Computed values

* β′-ZnAu: r²SCAN cell volume per atom 15.6 Å³/atom; vs expt.: volume = 16.23 Å³/atom (diffraction)
* NiPtCuGa (P4/nmm): r²SCAN magnetization M 0.00 μB per atom
* K3Nb3O6(BO3)2 (P31m): r²SCAN+rVV10 magnetization M 0.00 μB per atom
* ZnGe₂Se₃ (#160): r²SCAN+rVV10 magnetization M 0.00 μB per atom
* rhombohedral KAsF₆: r²SCAN, of the electrons alone, at long wavelengths refr. index 1.361, Δn 0.000
* BePtSi (#62): PBE formation energy from the elements -0.52 eV per atom
* Li₅B₂H₂ (#187): r²SCAN cell volume per atom 11.6 Å³/atom
* K₂(HTeO₃)₂·H₂O (#4): r²SCAN magnetization M 0.00 μB per atom